DFT (PBEsol) predicts that half-Heusler NbCoSb (F-43m) (+0.8% biaxial strain in the (001) plane) has an average v_F of 2.052 10⁵ m/s, a ΔE vs. the undeformed cell of 2.016 meV/atom and a mean in-plane normal stress in the tension-positive convention of 2.451 GPa.
DFT (PBE) gives MnZrO3 (R3c, #161) a volume of 12.3 Å^3/atom.
rev-vdW-DF2 gives PbGeO2 (Cm, #8) (pressure: 4 GPa) a lattice parameter a of 4.846 Å, a cell length b of 4.747 Å, a lattice parameter c of 10.97 Å, a density of 8.214 g cm⁻³, a mean nearest-neighbour distance of 2.008 Å and a shortest center-to-vertex distance in the Ge coordination polyhedron of 1.912 Å.
DFT (PBE) predicts that ordered Pd2Ge0.5Si0.5 (C2/m, #12) has a ΔE_f of -0.48 eV/atom.
PET-OMat-S (machine-learned potential) predicts that Al3N2P (P3m1, #156) has a lowest q = 0 optical phonon frequency ν_opt (minus sign if imaginary) of 140.3 cm⁻¹.
DFT (PBEsol) gives B1 RbBr ([001] axis strained by -3%, remaining dimensions unchanged) a CBM effective mass of 0.36 m_0.
PET-OMAD-S (machine-learned potential) gives Hg3Zn3SeTe5 (P3m1) a volume of 30.2 Å^3/atom.
DFT (PBE) gives 4H-SiC (P63mc) (+1% uniaxial strain along [0001]) a volume of 10.6 Å^3/atom. Experiment gives unstrained SiC (R3m) a volume of 10.33 Å³/atom (diffraction).